Computed values

According to r2SCAN, B1 zinc oxide has a volume of 10 Å³ per atom. In experiments on ZnO (P63mc), the volume is 11.90 Å³/atom (293 K, diffraction).
At the GFN1-xTB (tight binding) level, beta-Si3N4 in P63/m (+1.2% biaxial strain in the (0001) plane) shows a volume of 12 Å³ per atom. In experiments on unstrained Si3N4 (P63/m), the volume is 10.42 Å³/atom (diffraction).
At the r2SCAN level, nickel (Ni) shows an elastic constant C12 of 170.8 GPa, an elastic constant C44 of 146.2 GPa and a largest spin moment on one atom of 0.831 μB. In the lab, it shows a C12 of 155 GPa (single crystal, mean of published measurements), a C44 of 124.7 GPa (fcc) and an ordered moment of 0.62 μB (for Ni, neutron scattering).
At the PBE level, orthorhombic MgGaAlO4 in Imma (biaxial ε∥ = +1%, (001) plane) shows a volume of 10 Å³ per atom.
At the PBEsol level, orthorhombic ZrPtSi4 in Amm2 shows a volume of 15 Å³ per atom.
According to PBEsol, tetragonal Ca3Ti2SnO9 in P4/mmm has a hole mass (harmonic mean over directions) of 1.473 m_e.
At the PBE level, Na2CO3 in P63/mmc (+1.5% biaxial strain in the (0001) plane) shows an electron effective mass of 0.61 electron masses.
According to PBEsol, cubic OsNi2Si in Fm-3m (cell parameters taken from FeNi2Si) has a calculated band gap of 0.0 eV.
At the LDA level, SnTiSe4 in P-3m1 (remark: without LO-TO splitting) shows a highest zone-center phonon of 274 cm⁻¹.
At the GFN1-xTB (tight binding) level, rhombohedral AlB5N6 in R3 (2 GPa) shows a hole mass (harmonic mean over directions) of 1.043 m_e.
At the SevenNet-0 (machine-learned potential) level, orthorhombic HfZrSnSiO8 in Pmmm (sheared by +2.25% between the [010] and [100] axes) shows an energy relative to the unstrained cell of 2.275 meV/atom and a shear stress of 2.772 GPa.
According to Tersoff (force field), rhombohedral ordered Ge0.7Si0.3 in R3m has a lowest optical phonon at the zone centre (negative if imaginary) of 65.60 cm⁻¹.
At the revPBE+D3(BJ) level, anti-CdCl2-type cesium oxide in R-3m (biaxial ε∥ = -0.75%, (0001) plane) (remark: without LO-TO splitting) shows a highest zone-center phonon of 294 cm⁻¹.
According to SevenNet-l3i5 (machine-learned potential), Ni3Bi4 in C2/m (+3% biaxial strain in the (001) plane) has an energy relative to the unstrained cell of 9.286 meV/atom and a mean in-plane stress, positive in tension of 2.268 GPa.
At the PBE level, monoclinic Zr2NbWC4 in C2/m (ε_[100] = +2.4%, uniaxial) shows a density of states within about 0.2 eV of the Fermi level of 0.312 states/eV per atom.
At the RPBE level, α-dicobalt silicide (NSP calculation) shows a calculated band gap of 0.0 eV. Experimentally, Co2Si (Pnma) has a band gap of 0 eV (metallic, no gap).
At the rev-vdW-DF2 level, rhombohedral Li2Zn2AlSb in R3m (+2% [0001] uniaxial strain, lateral dimensions fixed) shows a calculated band gap of 0.0 eV.
According to r2SCAN, cubic hafnium oxide has a lattice constant a of 5.058 Å, a density of 10.80 g/cm³ and a mean distance to the nearest neighbour of 2.190 Å. In experiments on it, a = 5.12 Å (fluorite) and the density is 10.43 g/cm³ (cubic).
According to PBE+U, tetragonal CuMnF6 in P42nm has a largest spin moment on one atom of 3.210 μB.
According to PET-MAD-S 1.6 (machine-learned potential), orthorhombic ordered Si1.5Ge0.5C in Cmc21 (16 GPa) has a volume of 12 Å³ per atom.
At the PBEsol level, hexagonal YSc in P-6m2 (biaxial ε∥ = +1.2%, (0001) plane) (remark: doubtful) shows a mean Fermi velocity of 2.444 10⁵ m/s.
At the PBEsol level, orthorhombic Al3As2Sb in Imm2 (ε_[100] = +2.4%, uniaxial) (remark: doubtful) shows a mean electronic relative permittivity of 10.73.
At the r2SCAN level, B1 indium phosphide shows a bulk modulus of 85 GPa. Experiment gives it a bulk modulus of 130 GPa (NaCl, high-pressure phase, extrapolated to zero pressure, ADXD).
At the PBE level, orthorhombic BaCuF4 in Cmc21 (biaxial ε∥ = -1.5%, (001) plane) shows a magnetic moment of 0.2 μB per atom.